{"compound": "rock-salt silver monochloride", "experimental value": "highest zone-centre phonon = 105 cm⁻¹ (290 K, far-infrared reflection)", "method": "PBE", "remark": "without LO-TO splitting", "highest zone-center phonon frequency [cm-1]": 93}
{"compound": "ordered Ta0.5Nb0.5Al2", "space_group": "No. 3", "method": "optB86b-vdW", "computed band gap [eV]": 0.00}
{"compound": "KTaO3", "space_group": "Cmcm", "experimental value": "KTaO3 (Pm-3m): volume = 12.69 Å³/atom (298 K, diffraction)", "method": "MACE-MPA-0 (machine-learned potential)", "volume [Å³/atom]": 20.5}
{"compound": "ordered In0.5Ga0.5P0.5Sb0.5", "space_group": "No. 160", "method": "PBE0", "computed smallest direct gap [eV]": 1.363}
{"compound": "ordered Ti0.25Hf0.75Se0.5Te1.5", "space_group": "No. 156", "method": "vdW-DF2", "remark": "doubtful: it includes the strain energy of another functional's geometry", "formation energy [eV/atom]": -0.66}
{"compound": "TiCoGe", "space_group": "No. 189", "method": "r2SCAN", "density of states within about 0.2 eV of the Fermi level [states/eV per atom]": 0.606, "spin polarisation near the Fermi level [%]": 16.77, "largest spin moment on one atom [μB]": 0.489}
{"compound": "zirconium(IV) silicate (ZrSiO4)", "space_group": "No. 150", "experimental value": "ZrSiO4 (phase not stated): band gap = 6.5 eV", "method": "PBE", "computed band gap [eV]": 4.64}
{"compound": "Ti4Co7Ge3Si3", "space_group": "No. 160", "system": "pressurized to 4 GPa", "method": "r2SCAN", "computed band gap [eV]": 0.00}
{"compound": "AlSi2TaO8", "space_group": "I-4m2", "system": "on the lattice of ScSi2TaO8", "method": "revTPSS", "hole mass (harmonic mean over directions) [m_e]": 2.250}
{"compound": "Pt5NiSi3", "space_group": "No. 38", "method": "PBEsol", "lattice constant a [Å]": 3.485, "lattice constant b [Å]": 11.26, "lattice constant c [Å]": 6.396, "density [g/cm³]": 14.79, "mean distance to the nearest neighbour [Å]": 2.390, "shortest distance from Si to its first shell of neighbours [Å]": 2.335}
{"compound": "CdBiS2Cl", "system": "sheet", "method": "PBEsol", "electron affinity [eV]": 4.65}
{"compound": "CoNiGeSi", "space_group": "No. 25", "system": "biaxial ε∥ = -2%, (100) plane", "method": "optB86b-vdW", "remark": "doubtful: it relaxed to a cell whose proportions differ from the given one's by over 8%", "volume [Å³/atom]": 12.0}
{"compound": "CSi3", "space_group": "P3m1", "method": "PET-MAD-S 1.6 (machine-learned potential)", "shear modulus (Hill average) [GPa]": 71.04, "Young's modulus (Hill average) [GPa]": 176.5, "elastic constant C11 [GPa]": 173.4, "elastic constant C12 [GPa]": 50.39, "elastic constant C13 [GPa]": 75.53, "elastic constant C33 [GPa]": 337.1}
{"compound": "Zr2Sn3S5Se5", "space_group": "No. 156", "method": "RPBE", "mean electron effective mass [m_e]": 0.65}
{"compound": "Cs2Pt3S2Se2", "space_group": "Fmm2", "system": "-3% uniaxial strain along [100]", "method": "PBEsol", "longest distance from Pt to its first shell of neighbours [Å]": 2.466, "mean transverse strain [%]": 1.218}
{"compound": "Ti2Nb", "space_group": "No. 164", "method": "PBE", "volume [Å³/atom]": 17.8}